[r2SCAN] Au3Cu (space group Pmmn, no. 59), -0.8% biaxial strain in the (001) plane: atomic volume = 16.1 Å³ per atom [experiment: unstrained Au3Cu (Pm-3m): volume = 17.07 Å³/atom (diffraction)]